formula, symmetry, system, functional, calculated band gap [eV], observed
orthorhombic ZnCdMgO₃ (100), "Imm2, #44", 10.0 Å film, HSE06@PBE, 2.28, -
alpha-quartz SiO₂ (0001), -, 7.4 Å film, HSE03, 4.84, "bulk SiO2 (quartz, P3121): band gap = 9.0 eV (approximate)"
rhombohedral Y₂O₃ (0001), "R3̄c, #167", 10.0 Å film, PBE0@PBE, 4.52, "bulk Y2O3 (cubic, Ia-3): band gap = 5.6 eV"
rhombohedral AlLuO₃, "R3c, #161", -, PBE0, 7.47, -
Ge2SSe, P21/m, "sheet, 3 layers", GLLB-SC, 1.88, "bulk Ge2SSe (alloy, Pnma): band gap = 1.38 eV (polarised absorption and photoreflectance)"
monoclinic WTaTe₄, "Cm, #8", "sheet, 2 layers", PBE+D3(BJ), 0.00, -
trigonal Al₃In₃Sb₂PAs₃, "P31m, #157", -, GGA-PBE, 0.58, -
BiSb3Se3Te3, Pm, "sheet, 2 layers", HSE06@PBE, 0.59, -
PtCdPb, P4/nmm, "(100) surface, 11.8 Å film", GGA-PBE, 0.00, -
Sr2ZrTiO6, P4/mmm, -, GGA-PBE, 2.44, -
orthorhombic ordered Si₀.₅Ge₀.₅ (100), "Ama2, #40", "5.9 Å film, hydrogen-capped", PBE0@PBE, 2.76, "Si0.5Ge0.5 (alloy, amorphous): optical gap = 1.45 eV (film, hydrogenated a-Si,Ge:H, about 50 at.% Ge, glow discharge, Tauc plot)"
GeSe, -, sheet, HSE, 1.60, -
CuPt-ordered In₀.₅Ga₀.₅P (112̄0), "R3m, #160", 4.0 Å film, GGA-PBEsol, 1.78, "bulk In0.5Ga0.5P (CuPt-ordered, R3m): band gap = 1.8 eV (298 K, approximate, spontaneously ordered sample)"
orthorhombic GaTeCl, "Pnnm, #58", "sheet, 2 layers", r²SCAN+D3(BJ)-ATM, 2.64, -
hexagonal Li₃Sb (0001), -, 4.2 Å film, PBE0@PBE, 2.40, "Li3Sb (hexagonal, P63/mmc): band gap = 1.0 eV (n-type photocathode)"
HfO2, Pca21, "(100) surface, 5.3 Å film", rev-vdW-DF2, 4.01, "bulk HfO2 (monoclinic, P21/c): band gap = 5.7 eV"